Simulation summary

Formula  Space group  Theory  Remark  Formation energy [eV atom⁻¹]  experiment
orthorhombic Cu2PbSe2Te  Imm2  r2SCAN  -  -0.22  -
Tl6WO12  R-3  PBEsol  -  -1.07  -
monoclinic CrWNi10 intermetallic  Cm  PBEsol  -  0.00  -
tetragonal Ag5F4I  I4/m  LDA  doubtful: it includes the strain energy of another functional's geometry  -0.83  -
V3Re4Si  Pmmm  r²SCAN+rVV10  doubtful: it includes the strain energy of another functional's geometry  -0.40  -
Sc2Rh4ZnAl  R-3m  r2SCAN  -  -1.01  -
hexagonal AsS2  P63/mmc  RPA@r²SCAN  doubtful: it includes the strain energy of another functional's geometry  0.27  -
monoclinic Ta5W3N6 (tantalum tungsten nitride)  C2/m  HSE06  -  -0.66  -
AuI  Cmcm  RPA@r²SCAN  -  -0.11  AuI (P42/ncm): formation enthalpy 0 eV/atom (powder, 298.15 K, evaluated thermochemical table)
monoclinic Y2ScGaN4 (yttrium scandium gallium nitride)  C2/m  PET-OMat-S+D3(BJ) (machine-learned potential)  -  -1.45  -
orthorhombic CHf3N2Nb  Imm2  LDA  doubtful: it includes the strain energy of another functional's geometry  -1.40  -
orthorhombic W5V3 intermetallic  Cmmm  r2SCAN  -  -0.09  -
cubic BBi2Pd6  Fm-3m  LAK  -  -0.17  -
alpha-O5V2  -  r²SCAN+D3(BJ)  -  -2.45  formation enthalpy -370.6 kcal/mol (298.15 K)
trigonal Ba3Fe2PbO9 (barium iron lead oxide)  P-3m1  PBEsol  not the ground state  -1.91  -
LiZrNiIn  P-43m  HSE06  doubtful: it includes the strain energy of another functional's geometry  -0.28  -
tetragonal Pd5Ag2Se (palladium silver selenide)  I4mm  vdW-DF-C09  -  -0.05  -
rhombohedral Ru5CoNi intermetallic  R3m  PBEsol  -  0.15  -
tetragonal TiMoRu2 intermetallic  P4/mmm  PET-MAD-S 1.6 (machine-learned potential)  -  -0.31  -
tetragonal Hf5In2Sn intermetallic  I4/mmm  r2SCAN  -  -0.28  -
tetragonal MoIr3Al2 intermetallic  P4/mmm  r2SCAN  -  -0.80  -
orthorhombic HfZr2N2 (hafnium zirconium nitride)  Immm  r2SCAN  -  -1.58  -
Rh3PtCu4  P2/m  PBEsol  -  0.01  -
rhombohedral S3Sb4  R-3m  rev-vdW-DF2  -  -0.23  -